Simulation summary

Formula  Symmetry  Method  Remark  Magnetic moment [μB per atom]  measured
Cs2RbMoO3F3  R3m  r2SCAN  -  0.0  -
SrSiB<sub>2</sub>O<sub>6</sub>  No. 122  r2SCAN  -  0.0  -
Co<sub>2</sub>B  No. 140  r2SCAN  -  0.9  net moment = 0.54 μB/atom (at a low temperature, by magnetometry, on a single crystal)
MnCaSi  No. 129  r2SCAN  -  0.0  -
Mn2IrTe  P4/nmm  r2SCAN  -  0.0  -
Mn<sub>2</sub>AsP  No. 59  r2SCAN  -  0.0  -
Co<sub>15</sub>La<sub>2</sub>Br<sub>2</sub>  No. 147  r2SCAN  the magnetic order is undecided  1.4  -
MnLaSiH  No. 129  r2SCAN  -  0.0  -